Simulation summary

PBEsol gives Zn₂Ni₃Si (R3̄m) a volume of 11.9 Å³/atom.
rev-vdW-DF2 predicts that N (Cmcm) (uniaxial strain ε = +3% along [010]) (remark: doubtful: two programs disagree under rev-vdW-DF2) has a volume of 21.6 Å³/atom.
PBEsol predicts that YPt3Ga4 (P4/mmm) (remark: without LO-TO splitting) has a highest zone-center phonon of 209 cm-1.
r2SCAN+rVV10 predicts that CaIrGaSi (R3m) (keeping the CaIrGaAl lattice) has a density of states within about 0.2 eV of the Fermi level of 0.430 states/eV per atom and a mean Fermi velocity of 6.530 10⁵ m/s.
PBEsol predicts that A15 V3Ge (Pm-3n) has a volume of 13.0 Å³/atom. Experiment gives it a volume of 13.65 Å³/atom (diffraction).
r2SCAN predicts that CuRh₄Ti₅ (P4/mmm) (remark: doubtful) has a density of states within about 0.2 eV of the Fermi level of 1.068 states/eV per atom.
LDA (VWN) predicts that HfZr₂ (P6̄2m) has a calculated band gap of 0.00 eV. As measured, HfZr2 (phase not stated) has a band gap of 0 eV (a metal, no gap).
r2SCAN predicts that AgGaBr₂I₂ (P1) has a lattice constant a of 6.325 Å, a lattice constant b of 6.358 Å, a lattice constant c of 7.046 Å, a density of 4.335 g/cm³, a mean distance to the nearest neighbour of 2.492 Å and a mean distance from Ga to its 4 nearest neighbours of 2.460 Å.
r2SCAN+SOC predicts that HfTiCu (P4/nmm) has a volume of 16.8 Å³/atom.
r2SCAN gives Mg₂BeSe₃ (Cc) (keeping the Mg₂BeS₃ lattice) a lowest optical phonon at the zone centre (negative if imaginary) of 52.08 cm⁻¹.
PET-OMAD-S (machine-learned potential) gives B2 PdCu (Pm3̄m) (ε_biax = -1% in the (111) plane) (remark: without LO-TO splitting) a highest zone-center phonon of 233 cm-1.
PET-MAD-S 1.6 (machine-learned potential) gives K3RbMg4Bi4 (I4mm) a transverse speed of sound in a polycrystal of 1.748 km/s and an elastic Debye temperature of 177.7 K.